{"compound": "Pd3Ga", "space_group": "P63/mmc", "method": "HSE06", "energy of formation [eV/atom]": -0.61}
{"compound": "MnS6F2", "space_group": "C2/m", "system": "two-dimensional crystal, 1-layer slab", "method": "r²SCAN+rVV10", "remark": "not the ground state", "energy of formation [eV/atom]": -0.77}
{"compound": "Ga2TeS", "space_group": "C2/m", "method": "PBEsol+D3(BJ)", "remark": "doubtful: it includes the strain energy of another functional's geometry", "energy of formation [eV/atom]": -0.44}
{"compound": "Sc4LiAg3Se8", "space_group": "I-4", "method": "r2SCAN", "energy of formation [eV/atom]": -1.38}
{"compound": "ScRu4Sn3", "space_group": "I4/mmm", "method": "PBEsol", "energy of formation [eV/atom]": -0.38}
{"compound": "MnFePt6Ni", "space_group": "Fmm2", "method": "r2SCAN", "energy of formation [eV/atom]": -0.35}
{"compound": "Fe5Si2Ge", "space_group": "I4/mmm", "method": "PBEsol", "energy of formation [eV/atom]": -0.38}
{"compound": "Nb6ON5", "space_group": "I4/mmm", "method": "SOGGA", "energy of formation [eV/atom]": -1.05}
{"compound": "Au7CdAg2", "space_group": "C2/m", "method": "N12", "energy of formation [eV/atom]": -0.08}
{"compound": "K2LiHgF6", "space_group": "Fm-3m", "method": "SevenNet-0 (machine-learned potential)", "energy of formation [eV/atom]": -2.18}
{"compound": "Hf3Nb3B4", "space_group": "Amm2", "method": "SCAN", "remark": "doubtful: it includes the strain energy of another functional's geometry", "energy of formation [eV/atom]": -0.57}
{"compound": "HfWO4", "space_group": "I41md", "method": "LDA", "remark": "doubtful: it includes the strain energy of another functional's geometry", "energy of formation [eV/atom]": -2.99}
{"compound": "GePTe3", "space_group": "P21/m", "method": "r²SCAN+rVV10", "energy of formation [eV/atom]": 0.09}
{"compound": "HfTi4C5", "space_group": "C2/m", "method": "PBEsol", "energy of formation [eV/atom]": -0.91}
{"compound": "AsP5", "space_group": "Cm", "method": "r²SCAN+rVV10", "remark": "doubtful: it includes the strain energy of another functional's geometry", "energy of formation [eV/atom]": 0.03}
{"compound": "MgPtIn", "space_group": "I4mm", "method": "LDA", "remark": "doubtful: it includes the strain energy of another functional's geometry", "energy of formation [eV/atom]": -0.56}
{"compound": "Ca8PdAu5Zn2", "space_group": "Fmm2", "method": "HSE06", "remark": "doubtful: it includes the strain energy of another functional's geometry", "energy of formation [eV/atom]": -0.63}
{"compound": "W2OsTe4", "space_group": "P-1", "method": "r²SCAN+rVV10", "remark": "doubtful: it includes the strain energy of another functional's geometry", "energy of formation [eV/atom]": -0.12}
{"compound": "Fe2Pt3Al", "space_group": "Cmmm", "method": "HSE06", "remark": "doubtful: it includes the strain energy of another functional's geometry", "energy of formation [eV/atom]": -0.76}
{"compound": "Zr5MoRh4", "space_group": "P4/mmm", "method": "HSE06", "remark": "doubtful: it includes the strain energy of another functional's geometry", "energy of formation [eV/atom]": -0.77}
{"compound": "Ca2Zn3Al", "space_group": "Cm", "method": "LDA", "remark": "doubtful: it includes the strain energy of another functional's geometry", "energy of formation [eV/atom]": -0.31}
{"compound": "o-MAX TiMo2AlC2", "method": "OFR2", "remark": "doubtful: it includes the strain energy of another functional's geometry", "energy of formation [eV/atom]": -0.56}
{"compound": "Nb3WTe8", "system": "two-dimensional crystal", "method": "PBEsol", "energy of formation [eV/atom]": -0.32}
{"compound": "Al4Ti3O12", "space_group": "R-3", "method": "SevenNet-l3i5 (machine-learned potential)", "energy of formation [eV/atom]": -2.96}
{"compound": "Mg8Ni5PdCu2", "space_group": "P2/m", "method": "PBEsol", "energy of formation [eV/atom]": -0.15}
{"compound": "TiTa2Ru6Al3", "space_group": "P-3m1", "method": "PET-OMat-S (machine-learned potential)", "energy of formation [eV/atom]": -0.74}
{"compound": "Sc6FeCoAg4", "space_group": "Amm2", "method": "r2SCAN", "energy of formation [eV/atom]": -0.19}
{"compound": "ilmenite NiTiO3", "method": "PBEsol", "remark": "not the ground state", "energy of formation [eV/atom]": -2.13, "expt.": "formation enthalpy = -1202 kJ/mol (298 K, Kubaschewski's thermochemical tables)"}
{"compound": "LaY3Te4O4", "space_group": "C2", "method": "PBEsol", "energy of formation [eV/atom]": -2.36}
{"compound": "Sn6SiGe3", "space_group": "Imm2", "method": "r2SCAN", "energy of formation [eV/atom]": 0.07}
{"compound": "Mn2Co3Al", "space_group": "Cmmm", "method": "LDA", "remark": "doubtful: it includes the strain energy of another functional's geometry", "energy of formation [eV/atom]": -0.15}
{"compound": "double perovskite Cs2AgAuCl6", "space_group": "I4/mmm", "method": "HSE06", "energy of formation [eV/atom]": -1.16}